Benchmark for UCuPO (P4/nmm)

Volume: experiment: 14.70 Å³/atom (153 K, diffraction) | calculated: DFT-PBEsol 13.93 Å³/atom; DFT-r2SCAN 14.84 Å³/atom; r2SCAN+rVV10 14.66 Å³/atom; rVV10 14.98 Å³/atom; MACE-MPA-0 (machine-learned potential) 14.72 Å³/atom
Lattice constant c: experiment: 8.225 Å (single crystal, 153 K, single-crystal X-ray diffraction) | calculated: DFT-PBEsol 8.141 Å
Lattice constant a: experiment: 3.793 Å; 3.782 Å (153 K, diffraction) | calculated: DFT-PBEsol 3.7 Å